Computed values

Ti₁₆Ga₇C₈Br (space group P-6m2)
functional: r²SCAN
formation energy: -0.8 eV atom⁻¹

BaIr₄Sb₁₂ (space group Im-3)
functional: r2SCAN+rVV10
theoretical density: 9.47 g/cc
decomposition energy ΔEd (compound minus competing phases): 40 meV per atom
cohesive energy (E_coh): 4.35 eV atom⁻¹
N(EF): 0.67 per eV per atom

ScTaO₄ (space group C2/m)
functional: HSE
calculated band gap: 5.3 eV

ordered Zr₀.₂Ti₀.₈N (space group R-3m)
functional: r²SCAN
average volume per atom: 10 Å^3/atom

Bi3Ga2IrO9 (space group P-1)
functional: r2SCAN+D3
energy cost of exfoliation per unit area (ΔE_exf): 22.6 meV/Å²

Li2Sr2ScGaN4 (space group P21)
functional: HSE
calculated band gap: 3.2 eV

Tl₈RuP₇O₁₆F₁₆ (space group Amm2)
functional: r2SCAN+rVV10
theoretical density: 5.25 g/cc
cohesive energy (E_coh): 4.48 eV atom⁻¹

Ir2Ga (space group Pnma)
functional: r²SCAN
bulk modulus B0: 278 GPa

TaSbO₅ (space group Cc)
functional: r2SCAN+rVV10
average volume per atom: 12 Å^3/atom

Pr₅Ga₃ (space group Cm)
functional: r²SCAN
average volume per atom: 29 Å^3/atom
observed: Pr5Ga3 (P4/ncc): volume 28.56 Å³/atom (diffraction)

UCo₂AsN (space group Cmcm)
functional: r²SCAN
average volume per atom: 13 Å^3/atom

Ca₂HfTiO₆ (space group P2₁/c), species: CO2
functional: r2SCAN+U
−ΔE_rxn for CO₂ uptake: 1.42 eV per molecule
gravimetric CO₂ uptake in the first step: 10.9 %

SrCa₁₅LaCu₃₁O₆₄ (space group P1)
functional: r2SCAN+U
theoretical density: 5.07 g/cc
decomposition energy ΔEd (compound minus competing phases): 22 meV per atom

NaB₆ (space group Cmmm)
functional: r²SCAN
theoretical density: 2.62 g/cc
decomposition energy ΔEd (compound minus competing phases): 58 meV per atom
observed: NaB6 (phase not stated): density 2.12 g/cm³ (300 K, pycnometric)

Ir2FeAl (space group Fm-3m), neutral Fe vacancy, Fe-rich
functional: r²SCAN
ΔEf: 0.4 eV

Gd₈Y₄Al₁₇Si₃O₄₅N₃ (space group P1)
functional: r²SCAN
bulk modulus B0: 186 GPa

RbAl₃SnAs₄ (space group P3m1)
functional: r2SCAN+rVV10
elastic shear modulus: 29 GPa
modulus of elasticity in tension: 72 GPa

Tc₃CoGe₄ (space group R3)
functional: r²SCAN
formation energy: -0.1 eV atom⁻¹

Sr₃Be₂ZnSi₃(312) (space group Cmcm)
functional: r²SCAN
work function Φ: 3.3 eV

ilmenite-type ZnGeO3 (space group R-3), Li on Zn's site
functional: the study of a defect (r2SCAN, against HSE06's band edges, with one trapped carrier's self-interaction removed)
defect formation energy at mid-gap under the most favorable growth conditions: 0.74 eV

Ti₂AuN (space group P6₃/mmc)
functional: r²SCAN
average volume per atom: 13 Å^3/atom

Ni₂₀Pt₉(0001) (space group P-3), slab: large
functional: r²SCAN
H₂O adsorption energy using the regularized-restored SCAN (r²SCAN) functional: -0.43 eV
NH₃ adsorption energy using the regularized-restored SCAN (r²SCAN) functional: -1.21 eV
E_ads(H₂O) − E_ads(NH₃) (r2SCAN): 0.78 eV

AlTi6O3 (space group P63/mmc)
functional: r²SCAN
elastic shear modulus: 123 GPa
modulus of elasticity in tension: 303 GPa

Sc3Ti3C4 (space group Cm), dilute O solute
functional: r²SCAN
enthalpy of solution of O substituting for C: -6.68 eV
ΔH_sol(O on C site) at saturation: 0.17 eV
misfit volume of substitutional oxygen on the carbon sublattice: -3.7 Å3